Calculated properties

Formula; Space group; Theory; Atomic volume [Å³ per atom]; measured
thorium diselenide; #164; r²SCAN+rVV10; 33; ThSe2 (Pnma): volume = 25.41 Å³/atom (diffraction)
Ag₂AlF₅; #71; r²SCAN+rVV10; 13; -
Ti₂VCN₂; #139; r²SCAN; 9; -
La4NiAg; F-43m; r²SCAN; 29; -
Ba₃InAs₃; #62; r²SCAN; 34; volume = 32.86 Å³/atom (diffraction)
Nd₃Cu₂Hf(PO₄)(SO₄)₃(TeO₃)₄; #1; r²SCAN+U; 14; -
Nd₂Ni₁₂P₇; #174; r²SCAN; 13; -
Hf₄AsN₄Te; #13; r²SCAN; 16; -
Ni8Cr2O11; P-1; r²SCAN+U; 10; -
YPt₂B; #180; r²SCAN; 16; -
cadmium germanium arsenide; #33; r²SCAN; 25; -
MgAl2SiO6; R3; r²SCAN+rVV10; 8; -
BiSbO₃; #62; r²SCAN+rVV10; 17; -
CsTh₂Sb₃; #164; r²SCAN+rVV10; 39; -
LiMnAl2; P4/mmm; r²SCAN; 14; -
Ag₂HgCl₄; #227; r²SCAN+rVV10; 25; -